Fe6GeZn (space group P4/mmm) was studied in vdW-DF-cx+SOC, where its net magnetization equals 1.75 μ_B/atom.
Within GGA-PBEsol, PbSb2O6-type MnO6Sb2 is found to have a net magnetization of 0.56 μ_B/atom. Measurements on it find a saturation moment per atom of 0.5444 μB (powder, in a saturating field, 2.4 K, pulsed-field magnetisation up to 25 T).
Within AM05+SOC, L21 Co2FeGe (+0.8% strain applied along the [111] axis) is found to have a net magnetization of 1.37 μ_B/atom. As measured, unstrained Co2FeGe (Fm-3m) has a saturation moment per atom of 1.39 μB (at 4.2 or 5 K).
Within LDA, full-Heusler AlCo2Fe (-3.6% strain applied along the [001] axis) is found to have a net magnetization of 1.17 μ_B/atom. When unstrained AlCo2Fe (Fm-3m) is measured, the saturation moment per atom is 1.175 μB (polycrystal, 10 K, M-H loop).
F6KRh (space group R-3) (at a pressure of 5 GPa) was studied in WC, where its net magnetization equals 0.25 μ_B/atom.
Within r2SCAN+SOC, AlMn (space group Pm-3m) is found to have a net magnetization of 1.66 μ_B/atom.
IrO4Rb4 (space group C2/m) (using the Cs4IrO4 cell parameters) was studied in vdW-DF-C09, where its net magnetization equals 0.33 μ_B/atom.
Within optPBE-vdW, CrMn2Ni (space group P4/mmm) (remark: doubtful) is found to have a net magnetization of 1.08 μ_B/atom.
Within AM05, NiRu (space group Pm-3m) (using the NiMn cell parameters) is found to have a net magnetization of 0.00 μ_B/atom.
Within PBEsol+SOC, H6Na3V (space group R-3) (using the Na3CrH6 cell parameters) is found to have a net magnetization of 0.20 μ_B/atom.
Ag2GdSi2 (space group I4/mmm) was studied in PBEsol+U, where its net magnetization equals 0.00 μ_B/atom.
Within GGA-PBEsol, CrRh4 (space group I4/m) (+0.5% strain applied along the [100] axis) is found to have a net magnetization of 0.26 μ_B/atom.
Within GGA-PBEsol, FeMgPt2 (space group P4/mmm) (+0.5% (001) biaxial strain) is found to have a net magnetization of 0.87 μ_B/atom.
Within GGA-PBEsol, Sr2Cr3As2O2 (space group I-4m2) (at 12 GPa) is found to have a net magnetization of 0.34 μ_B/atom.
Cu2CoGeSe4 (space group I-42m) was studied in r2SCAN+rVV10, where its net magnetization equals 0.00 μ_B/atom.
BaCo2F6 (space group P-31m) (+2.4% strain applied along the [11-20] axis) was studied in MS-B86bl, where its net magnetization equals 0.67 μ_B/atom.